DFT results

Crystal, Symmetry, System, Method, Remark, Result, measured
monoclinic HfMoSn2S8, "C2/m, no. 12", 2 GPa, HSE03, -, DOS near EF (about ±0.4 eV) 0.340 states/eV per atom, -
orthorhombic Ti6HfNb2In3, "Cmmm, no. 65", -, DFT-LDA, -, DOS near EF (about ±0.4 eV) 1.221 states/eV per atom, -
rhombohedral TaNb3Se8, "R-3m, no. 166", -, HSEsol, -, DOS near EF (about ±0.4 eV) 0.446 states/eV per atom, -
FeMo5Ge2, P-4m2, -, r²SCAN, doubtful: two programs disagree under PBEsol, DOS near EF (about ±0.4 eV) 0.576 states/eV per atom, -
trigonal Pd9CdIn2, "P-3m1, no. 164", -, MS-B86bl, -, DOS near EF (about ±0.4 eV) 0.831 states/eV per atom, -
tetragonal Sc4BiSb3Te4, "I4mm, no. 107", -, GGA-PBEsol, -, DOS near EF (about ±0.4 eV) 0.461 states/eV per atom; Voigt–Reuss–Hill shear modulus 30.05 GPa; isotropic Young's modulus in the Voigt–Reuss–Hill (VRH) scheme 75.84 GPa; elastic stiffness constant C11 139.3 GPa; elastic stiffness constant C12 11.44 GPa; elastic stiffness constant C13 17.28 GPa, -
monoclinic Fe4Ga4SiGe, "C2/m, no. 12", -, HSE, not the ground state, DOS near EF (about ±0.4 eV) 0.320 states/eV per atom; degree of spin polarisation around EF -4.43 %; largest on-site spin moment 2.790 μ_B, -
tetragonal AuNiSn4, "P4/mmm, no. 123", -, GGA-PBEsol, -, DOS near EF (about ±0.4 eV) 0.456 states/eV per atom; highest Gamma-point phonon wavenumber of the calculated cell 164.3 1/cm, -
L12 Ni3Fe, "Pm-3m, no. 221", -, HSE, -, DOS near EF (about ±0.4 eV) 0.219 states/eV per atom; degree of spin polarisation around EF -0.80 %; largest on-site spin moment 3.567 μ_B, "ordered moment = 2.97 μB (for Fe, neutron diffraction)"
monoclinic CaSrAu4, "C2/m, no. 12", -, DFT-LDA, -, DOS near EF (about ±0.4 eV) 0.327 states/eV per atom, -
tetragonal ZrV2N3, "P4/mmm, no. 123", -, DFT-LDA, -, DOS near EF (about ±0.4 eV) 0.883 states/eV per atom; degree of spin polarisation around EF 2.84 %; largest on-site spin moment 0.343 μ_B, -
NbVF6, I4/mmm, -, BLYP, -, DOS near EF (about ±0.4 eV) 0.550 states/eV per atom; largest on-site spin moment 2.404 μ_B, -
TaNiCo2Cu2, Imm2, -, GGA-PBEsol, -, DOS near EF (about ±0.4 eV) 0.946 states/eV per atom; degree of spin polarisation around EF -28.52 %; Voigt–Reuss–Hill shear modulus 97.30 GPa; isotropic Young's modulus in the Voigt–Reuss–Hill (VRH) scheme 254.9 GPa; highest Gamma-point phonon wavenumber of the calculated cell 440.9 1/cm; largest on-site spin moment 0.729 μ_B, -
ZrTiTa4Mo6, C2/m, -, r²SCAN, -, DOS near EF (about ±0.4 eV) 1.010 states/eV per atom, -
Gd6As2PSb3, C2/m, -, GGA-PBEsol, -, DOS near EF (about ±0.4 eV) 0.291 states/eV per atom; degree of spin polarisation around EF -24.60 %; Voigt–Reuss–Hill shear modulus 41.93 GPa; isotropic Young's modulus in the Voigt–Reuss–Hill (VRH) scheme 104.9 GPa; largest on-site spin moment 6.963 μ_B; ν (Hill average) 0.251, -
tetragonal V2B, "I4/mcm, no. 140", -, r²SCAN, -, DOS near EF (about ±0.4 eV) 0.557 states/eV per atom; highest Gamma-point phonon wavenumber of the calculated cell 633.4 1/cm, -
orthorhombic La3Y3Zn3AlTl2, "Imm2, no. 44", -, HISS+SOC, -, DOS near EF (about ±0.4 eV) 0.541 states/eV per atom, -
Fe8B3C, P422, -, OFR2, -, DOS near EF (about ±0.4 eV) 0.651 states/eV per atom; degree of spin polarisation around EF -26.25 %; largest on-site spin moment 2.084 μ_B, -
HfIn2Pt2, C2/m, -, r²SCAN, -, DOS near EF (about ±0.4 eV) 0.315 states/eV per atom; highest Gamma-point phonon wavenumber of the calculated cell 185.4 1/cm; mixing energy relative to Hf3Pt2 and In3Pt2 in the P-3m1 structure -103.7 meV per atom, -
monoclinic ReMo2S4SeTe, "Cm, no. 8", -, DFT-LDA, -, DOS near EF (about ±0.4 eV) 0.558 states/eV per atom, -
orthorhombic MgZn, "Cmmm, no. 65", -, HSE12, "doubtful: the k-mesh, or the interpolation on it, may be too coarse", DOS near EF (about ±0.4 eV) 0.266 states/eV per atom, -
triclinic BaCaSn, "P-1, no. 2", -, BEEF-vdW, doubtful: it relaxed to a cell whose proportions differ from the given one's by over 8%, DOS near EF (about ±0.4 eV) 0.868 states/eV per atom, -
tetragonal BaMn2Bi2O, "P4/mmm, no. 123", -, DFT-LDA, -, DOS near EF (about ±0.4 eV) 0.560 states/eV per atom; largest on-site spin moment 3.227 μ_B, -
monoclinic Y2CoRh2Ge, "C2/m, no. 12", -, r²SCAN, -, DOS near EF (about ±0.4 eV) 0.692 states/eV per atom; highest Gamma-point phonon wavenumber of the calculated cell 282.2 1/cm; mixing energy relative to Y2Rh3Ge and Y2Co3Ge in the R-3m structure -2.282 meV per atom, -